Calculated properties

With rev-vdW-DF2, we obtain for trigonal Pt2 Se6 Zr1 (P-31m, #162) a CBM effective mass of 0.74 m₀. With PET-MAD-S 1.6+D3(BJ) (machine-learned potential), we obtain for monoclinic F8 I1 O2 Sb1 (P2$_{1}$/c, #14) (at 6 gigapascals) an atomic volume of 11.4 Å^3/atom. Measurements on F8 I1 O2 Sb1 (P21/c) at ambient pressure find a volume of 14.60 Å³/atom (diffraction). Calculations on monoclinic As1 In4 N1 P2 (C2, #5) with PET-OMat-S (machine-learned potential) yield a Hill-averaged shear modulus G$_{H}$ of 31.18 GPa, a Hill-averaged Young's modulus of 80.49 GPa, a frequency of the highest optical mode at Γ in the computed cell of 440.4 1/cm, an energy measured from that of the Pmm2 ordering with an unlike-pair fraction of 29% of -23.60 meV/atom, a Poisson's ratio from the Hill-averaged bulk and shear moduli of 0.291 and a Vickers hardness (empirical model) of 4.709 GPa. Calculations on tetragonal Ba2 O1 Sr1 Tl1 (P4/mmm, #123) with DFT (PBEsol) yield an atomic volume of 30.2 Å^3/atom. Calculations on tetragonal Fe4 Hf3 Ti1 (P4/mmm, #123) with DFT (r2SCAN) (remark: without LO-TO splitting) yield a highest optical phonon frequency at Γ of 340 1/cm. With DFT (PBEsol), we obtain for monoclinic Ga4 Y5 (C2/m, #12) an atomic volume of 23.9 Å^3/atom. With PET-OMat-S (machine-learned potential), we obtain for Sm2YMn4Sn4 (Immm) a bulk modulus K of 60 GPa. Calculations on Mn2Ir4InAl (P4/mmm) with TASK yield a DOS near E$_{F}$ (about ±0.2 eV) of 0.435 states/eV per atom, a spin polarization ratio near the Fermi energy of 66.81 % and a largest atomic spin magnetic moment of 4.167 μ_B. With hybrid DFT (HSE06), we obtain for CaReF6 (R-3m) (remark: doubtful: two programs disagree under PBEsol) a CBM effective mass of 4.91 m₀. Calculations on trigonal Al1 In1 O6 W1 (P-31c, #163) (under biaxial strain of +2.4% in the (11-20) plane) with DFT (r2SCAN) (remark: doubtful) yield a reciprocal of the direction-averaged inverse hole effective mass of 2.024 m₀. Calculations on tetragonal Ge1 Mo3 Si5 (I4mm, #107) with optPBE-vdW yield a DOS near E$_{F}$ (about ±0.2 eV) of 0.098 states/eV per atom. With hybrid DFT (HSE06), we obtain for FeBiTe (P21/c) an atomic volume of 21.3 Å^3/atom.